DFT results

MACE-MPA-0 (machine-learned potential) gives tetragonal HfZrCSi in P4/mmm a bulk modulus of 153 GPa. GGA-PBEsol gives rock-salt hafnium monoboride in Fm-3m a bulk modulus of 182 GPa. GGA-PBEsol gives Mo3Ni in Pm-3m a bulk modulus of 263 GPa. GGA-PBEsol predicts that rhombohedral intermetallic CuAl3 in R-3m has a bulk modulus of 97 GPa. GGA-PBEsol gives NaCl-type rubidium bromide (at 1.5 GPa) a bulk modulus of 21 GPa. When RbBr (Fm-3m) at ambient pressure is measured, the bulk modulus is 13.2 GPa (ultrasonic). PET-OMAD-S (machine-learned potential) gives tetragonal intermetallic LaPdPb2 in P4/mmm a bulk modulus of 64 GPa. GGA-PBEsol gives zinc-blende indium monophosphide (-0.75% biaxial strain in the (111) plane) a bulk modulus of 70 GPa. Measurements on unstrained InP (F-43m) find a bulk modulus of 72.5 GPa. GGA-PBEsol gives cubic cadmium(II) telluride (+2.4% biaxial strain in the (001) plane) a bulk modulus of 38 GPa. Experiment gives unstrained CdTe (zincblende, F-43m) a bulk modulus of 42.4 GPa. GGA-PBEsol predicts that tetragonal zirconium tungsten titanium germanide ZrWTi2Ge4 in I-4m2 has a bulk modulus of 136 GPa. PET-OMAD-S (machine-learned potential) gives anti-CdCl2-type dicesium oxide (at 4.5 GPa) a bulk modulus of 32 GPa. LDA predicts that trigonal intermetallic BaMg2Bi2 in P-3m1 has a bulk modulus of 38 GPa. LDA gives tetragonal barium lead tungsten oxide BaPbW2O8 in I-4 a bulk modulus of 78 GPa. GGA-PBEsol gives rhombohedral Al4C3 in R-3m a bulk modulus of 166 GPa. In experiments on Al4C3 (R-3m), the bulk modulus is 233 GPa. PET-OMAD-S (machine-learned potential) predicts that pyrite-type osmium diselenide has a bulk modulus of 159 GPa. GGA-PBEsol predicts that Li3Sb in Fm-3m (at 3 GPa) has a bulk modulus of 45 GPa. GGA-PBEsol gives pyrite-type ruthenium(IV) sulfide in Pa-3 a bulk modulus of 197 GPa. LAK predicts that HfSiC2 in P-4m2 has a bulk modulus of 172 GPa. GGA-PBEsol predicts that tetragonal Cs2ClF in P4/mmm has a bulk modulus of 17 GPa. r²SCAN gives tetragonal tantalum hafnium carbide Ta2HfC3 in I4/mmm a bulk modulus of 307 GPa. GGA-PBE predicts that tetragonal Al2AsSb in P-4m2 has a bulk modulus of 58 GPa. r²SCAN gives WTaCuAl5 in P4/mmm a bulk modulus of 156 GPa. r²SCAN predicts that rock-salt strontium monosulfide in Fm-3m has a bulk modulus of 52 GPa. Experimentally, it has a bulk modulus of 58 GPa (powder). LDA gives wurtzite aluminium nitride in P63mc a bulk modulus of 211 GPa. In the lab, AlN (P63mc) shows a bulk modulus of 210 GPa (wurtzite, 300 K). PET-OMAD-S (machine-learned potential) predicts that delafossite copper indium oxide has a bulk modulus of 132 GPa.